Simulation summary

Crystal & Space group & System & Theory & Result & experiment \\
\hline
Co3NiSi8 & Pm-3m & Sn_Si, substituted fraction x = 1/16 & DFT-LDA & cell parameter a 5.352 angstrom; average distance from the dopant site to its 4 nearest neighbors 2.412 angstrom; per-atom volume change ΔV/V_0 3.244 % & - \\
ordered W0.5Mo0.5N & P3m1 & - & DFT-LDA & cell parameter a 2.897 angstrom; unit-cell parameter c 6.249 angstrom; ρ 11.26 g cm⁻³; average nearest-neighbour interatomic distance 1.966 angstrom; shortest interatomic distance 1.958 angstrom & - \\
ZrWO4 & F222 & - & DFT (PBE) & cell parameter a 5.714 angstrom; lattice constant b 5.715 angstrom; unit-cell parameter c 9.576 angstrom; ρ 7.200 g cm⁻³; average nearest-neighbour interatomic distance 2.034 angstrom; mean Zr–neighbor distance (6 nearest neighbors) 2.122 angstrom & - \\
ordered Sn0.1Si0.4Ge0.5 & I-4m2 & B_Si (site 1 of 2), substituted fraction x = 1/12 & r2SCAN meta-GGA & cell parameter a 3.942 angstrom; unit-cell parameter c 28.37 angstrom; average distance from the dopant site to its 4 nearest neighbors 2.143 angstrom; per-atom volume change ΔV/V_0 -2.699 % & - \\
α-PbO2-type germanium dioxide & - & - & DFT (PBEsol) & cell parameter a 4.326 angstrom; lattice constant b 5.346 angstrom; unit-cell parameter c 4.792 angstrom; ρ 6.271 g cm⁻³; average nearest-neighbour interatomic distance 1.875 angstrom; mean Ge–neighbor distance (6 nearest neighbors) 1.902 angstrom & GeO2 (phase not stated): density 4.2 g/cm³ \\
Mn2RuPtP2 & Pmn21 & Co_Mn (3-fold site), 12.5% Co doping & DFT (PBEsol) & cell parameter a 3.621 angstrom; lattice constant b 6.064 angstrom; unit-cell parameter c 7.109 angstrom; average distance from the dopant site to its 3 nearest neighbors 2.323 angstrom; per-atom volume change ΔV/V_0 -0.490 % & - \\
hexagonal WO3 & P6/mmm & - & DFT (PBE) & cell parameter a 7.459 angstrom; unit-cell parameter c 3.834 angstrom & a = 7.298, c = 3.899 Å (powder, diffraction) \\
PbSnSSe & Cm & - & DFT (PBEsol) & cell parameter a 7.248 angstrom; lattice constant b 4.185 angstrom; unit-cell parameter c 7.252 angstrom; ρ 6.997 g cm⁻³; average nearest-neighbour interatomic distance 2.923 angstrom; mean Se–neighbor distance (6 nearest neighbors) 3.001 angstrom & - \\